Computed values

Experiment gives unstrained SrCl2 (Fm-3m) a thermal conductivity of 2.2074 W/(m K) (ceramic, 299.01 K, hot pressed with 3 vol% TiO2, corrected for TiO2 and radiation, radial heat flow). fluorite-type SrCl₂ (-1% biaxial strain in the (110) plane) was studied in PET-MAD-S 1.6 (machine-learned potential), where its average κL at 300 K equals 2.831 W m⁻¹ K⁻¹ and its κl,avg (300 K, no isotope scattering) equals 2.850 W m⁻¹ K⁻¹.
rock-salt BaTe in Fm3̄m was studied in GGA-PBEsol, where its average κL at 300 K equals 7.856 W m⁻¹ K⁻¹ and its κl,avg (300 K, no isotope scattering) equals 8.070 W m⁻¹ K⁻¹.
rock-salt BaSe was studied in GGA-PBEsol, where its average κL at 300 K equals 8.324 W m⁻¹ K⁻¹ and its κl,avg (300 K, no isotope scattering) equals 8.542 W m⁻¹ K⁻¹.
Measurements on unstrained BaF2 (Fm-3m) find a thermal conductivity of 0.109 W/(cm K) (single crystal, 305 K) and a thermal conductivity of 11.7 W/(m K). Within PET-OMat-S+D3(BJ) (machine-learned potential), cubic BaF₂ (+1.2% uniaxial strain along [001]) is found to have an average κL at 300 K of 6.374 W m⁻¹ K⁻¹, an in-plane (⊥ c) lattice thermal conductivity at 300 K of 6.291 W m⁻¹ K⁻¹, a c-axis κ_lat at 300 K of 6.541 W m⁻¹ K⁻¹ and a κl,avg (300 K, no isotope scattering) of 6.389 W m⁻¹ K⁻¹.
zinc-blende BeS in F4̄3m was studied in GGA-PBEsol, where its average κL at 300 K equals 183.4 W m⁻¹ K⁻¹ and its κl,avg (300 K, no isotope scattering) equals 203.6 W m⁻¹ K⁻¹.
alpha-CuGaO₂ (+2% biaxial strain in the (0001) plane) was studied in PET-OMAD-S (machine-learned potential), where its average κL at 300 K equals 12.32 W m⁻¹ K⁻¹, its in-plane (⊥ c) lattice thermal conductivity at 300 K equals 9.055 W m⁻¹ K⁻¹, its c-axis κ_lat at 300 K equals 18.84 W m⁻¹ K⁻¹ and its κl,avg (300 K, no isotope scattering) equals 12.46 W m⁻¹ K⁻¹.
Within GGA-PBEsol, cubic ScB₃N₄ in P4̄3m (remark: doubtful) is found to have an average κL at 300 K of 9.114 W m⁻¹ K⁻¹ and a κl,avg (300 K, no isotope scattering) of 9.137 W m⁻¹ K⁻¹.
In the lab, Al0.5Ga0.5As (alloy, F-43m) shows a thermal conductivity of 11 W/(m K) (alloy). CuAu-I GaAlAs₂ was studied in PET-OMat-S (machine-learned potential), where its average κL at 300 K equals 33.66 W m⁻¹ K⁻¹, its in-plane (⊥ c) lattice thermal conductivity at 300 K equals 34.62 W m⁻¹ K⁻¹, its c-axis κ_lat at 300 K equals 31.73 W m⁻¹ K⁻¹ and its κl,avg (300 K, no isotope scattering) equals 34.16 W m⁻¹ K⁻¹.
Experiment gives BP (F-43m) a thermal conductivity of 4.6 W/(cm K) (zincblende). zinc-blende BP was studied in PET-MAD-S 1.6 (machine-learned potential), where its average κL at 300 K equals 465.6 W m⁻¹ K⁻¹ and its κl,avg (300 K, no isotope scattering) equals 513.8 W m⁻¹ K⁻¹.
Within PET-MAD-S 1.6 (machine-learned potential), Sc3AlN4 in P-6m2 is found to have an average κL at 300 K of 26.10 W m⁻¹ K⁻¹, an in-plane (⊥ c) lattice thermal conductivity at 300 K of 18.63 W m⁻¹ K⁻¹, a c-axis κ_lat at 300 K of 41.03 W m⁻¹ K⁻¹ and a κl,avg (300 K, no isotope scattering) of 26.10 W m⁻¹ K⁻¹.
In experiments on Si0.75Ge0.25 (alloy, amorphous), the thermal conductivity is 0.76 W/(m K) (298 K, cross-plane, sputtered film). Within PET-OMat-S (machine-learned potential), GeSi3 in P3m1 (+1.6% biaxial strain in the (0001) plane) is found to have an average κL at 300 K of 59.38 W m⁻¹ K⁻¹, an in-plane (⊥ c) lattice thermal conductivity at 300 K of 66.02 W m⁻¹ K⁻¹, a c-axis κ_lat at 300 K of 46.11 W m⁻¹ K⁻¹ and a κl,avg (300 K, no isotope scattering) of 66.27 W m⁻¹ K⁻¹.
AlBP2 in R3m (-1% uniaxial strain along [11-20]) was studied in PET-OMat-S (machine-learned potential), where its average κL at 300 K equals 60.97 W m⁻¹ K⁻¹, its in-plane (⊥ c) lattice thermal conductivity at 300 K equals 58.62 W m⁻¹ K⁻¹, its c-axis κ_lat at 300 K equals 65.65 W m⁻¹ K⁻¹ and its κl,avg (300 K, no isotope scattering) equals 61.75 W m⁻¹ K⁻¹.
In the lab, CdTe (F-43m) shows a thermal conductivity of 5.85 W/(m K) (sphalerite, 300 K). Within PET-OMat-S+D3(BJ) (machine-learned potential), cubic CdTe in F4̄3m is found to have an average κL at 300 K of 5.176 W m⁻¹ K⁻¹ and a κl,avg (300 K, no isotope scattering) of 5.292 W m⁻¹ K⁻¹.
As measured, unstrained C (diamond, Fd-3m) has a thermal conductivity of 2000 W/(m K) and a thermal conductivity of 2000 W/(m K) (type I). C in Fd-3m (-1% biaxial strain in the (001) plane) was studied in PET-MAD-S 1.6 (machine-learned potential), where its average κL at 300 K equals 2399 W m⁻¹ K⁻¹, its in-plane (⊥ c) lattice thermal conductivity at 300 K equals 2376 W m⁻¹ K⁻¹, its c-axis κ_lat at 300 K equals 2447 W m⁻¹ K⁻¹ and its κl,avg (300 K, no isotope scattering) equals 3313 W m⁻¹ K⁻¹.
Within PET-MAD-S 1.6 (machine-learned potential), spinel Mg₂GeO₄ is found to have an average κL at 300 K of 32.30 W m⁻¹ K⁻¹ and a κl,avg (300 K, no isotope scattering) of 33.78 W m⁻¹ K⁻¹.
Experiment gives BAs (F-43m) at ambient pressure a thermal conductivity of 1500 W/(m K) (295 K, nanosecond TDTR). Within PET-OMat-S (machine-learned potential), cubic BAs (at 10 GPa) is found to have an average κL at 300 K of 1084 W m⁻¹ K⁻¹ and a κl,avg (300 K, no isotope scattering) of 1212 W m⁻¹ K⁻¹.